Crystal  Symmetry  Case  Functional  Volume per atom [Å³/atom]  observed
La2Mg2Te5  Pmc21  -  r²SCAN+rVV10  33.8  -
GaAsO3  R-3  -  r²SCAN+rVV10  13.1  -
BaCoPtO4  Cm  -  r²SCAN+U  14.0  -
In2GeS5  Pmmn  -  r²SCAN+rVV10  22.4  -
FeS  P321  -  DFT-r2SCAN  15.0  FeS (P-62c): volume = 15.10 Å³/atom (diffraction)
copper magnesium molybdenum nitride CuMgMo2N3  P-3m1  -  DFT-r2SCAN  10.4  -
iron nickel antimonide Fe3Ni3Sb4  Cm  -  r²SCAN+rVV10  16.5  -
Zn3CoTe5  P21  -  r²SCAN+rVV10  26.4  -
ordered Sc0.5Ga0.5N  R-3m  -  DFT-r2SCAN  10.4  -
Na6P4O10·4H2O  P-1  -  r²SCAN+rVV10  11.0  -
nickel iron tantalum oxide NiFe2TaO6  P1  -  r²SCAN+U  10.7  -
strontium yttrium scandium arsenide Sr3YScAs4  P-43n  -  DFT-r2SCAN  29.4  -
barium ruthenium phosphide Ba3RuP3  P-1  -  DFT-r2SCAN  30.2  -
V2OSe2  I4/mmm  -  DFT-r2SCAN  19.2  -
monoclinic copper(II) oxide  C2/c  -  DFT-HSE06  10.8  volume = 10.13 Å³/atom (diffraction)
InGe3N3  P2_1/c  -  DFT-r2SCAN  16.6  -
CuFe(CO3)2  P-1  -  r²SCAN+U+rVV10  9.5  -
Ga5Al15O26  R-3m  -  DFT-r2SCAN  10.9  -
yttrium molybdenum nitride YMo4N5  Pmc2_1  -  DFT-r2SCAN  12.1  -
CoHf2Se6  P-3m1  -  r²SCAN+rVV10  23.0  -
magnesium manganese nitride Mg3Mn2N4  C2/m  -  DFT-r2SCAN  10.6  -
NaGaH4  I41/amd  -  r²SCANh  12.9  NaGaH4 (Cmcm): volume = 13.32 Å³/atom (diffraction)
yttrium cobalt selenide Y2Co2Se5  C2/m  -  r²SCAN+rVV10  21.6  -
silver ruthenium oxide Ag4RuO5  P4/mbm  -  DFT-r2SCAN  13.8  -
aluminum ruthenium vanadium oxide Al2RuVO6  P1  -  r²SCAN+U  9.3  -
titanium molybdenum germanide Ti6Mo2Ge  R-3  -  DFT-r2SCAN  16.3  -
AlZrBO5  C2/c  -  DFT-r2SCAN  9.0  -
titanium aluminum phosphide Ti3AlP4  P2/m  -  r²SCAN+rVV10  16.6  -
copper manganese oxide CuMnO2  Pnma  -  r²SCAN+U  11.6  CuMnO2 (C2/m): volume = 11.38 Å³/atom (diffraction)
copper tin arsenide CuSn3As5  P2_1/m  -  r²SCAN+rVV10  22.2  -
aluminum niobium oxide Al2Nb6O11  P-3m1  NM calculation  r²SCAN+U  11.7  -
Sc3Ir3SiP2  P-62m  -  DFT-r2SCAN  15.2  -